PBE+D3 gives a nanosheet of dibismuth triselenide (bilayer, one layer rotated by 180°, Se directly above Se) a calculated smallest direct gap of 0.825 eV. DFT (PBEsol) gives Al$_2$AsP in R3m, No. 160 (1/1 SL) a formation energy of -0.50 eV/atom. DFT (PBE) gives Sn$_2$RbCsBr$_6$ in P4/mmm, No. 123 (2/2 SL) a hole mass (harmonic mean over directions) of 0.069 m_e. rev-vdW-DF2 predicts that Mo2SSe2Te in Pm has a volume of 21.0 Å³/atom. DFT (PBE) predicts that Ru$_2$SiP in Pmc2$_1$, No. 26 has a density of states within about 0.4 eV of the Fermi level of 0.410 states/eV per atom. AM05 gives Al$_2$AsSb in R3m, No. 160 a calculated band gap of 0.61 eV. GFN1-xTB (tight binding) predicts that zincblende gallium monophosphide has a volume of 22.5 Å³/atom. In the lab, GaP (F-43m) shows a volume of 20.24 Å³/atom (diffraction). GFN1-xTB (tight binding) gives WMoSe4 in P-6m2 a volume of 19.4 Å³/atom. PET-OMAD-S (machine-learned potential) gives orthorhombic ordered Ga0.5Al0.25In0.25P in #17 (2 + 2 superlattice) a volume of 21.4 Å³/atom. DFT (PBE) predicts that cubic Laves phase Zn$_2$Hf has a formation energy of -0.20 eV/atom. MS2 gives Pt$_2$LaGeSi in P4/nmm, No. 129 (remark: doubtful: it includes the strain energy of another functional's geometry) a formation energy of -1.00 eV/atom. PBE+D3(BJ) predicts that a nanosheet of MoSeTe (double layer, interlayer rotation 180°, Se at the Te top site) (remark: doubtful) has an ionization potential of 4.16 eV. DFT (PBEsol) predicts that PbSnMn$_3$V$_3$ in P3m1, No. 156 (2/2 SL) has a calculated band gap of 0.00 eV. DFT (PBEsol) gives ZnGaSb in F$\bar{4}$3m, No. 216 a volume of 22.6 Å³/atom. LAK predicts that PbSn in P4/mmm, No. 123 (1/1 SL) has a volume of 32.4 Å³/atom. DFT (PBEsol) gives GeSnO$_4$ in P2$_1$/m, No. 11 a volume of 12.2 Å³/atom.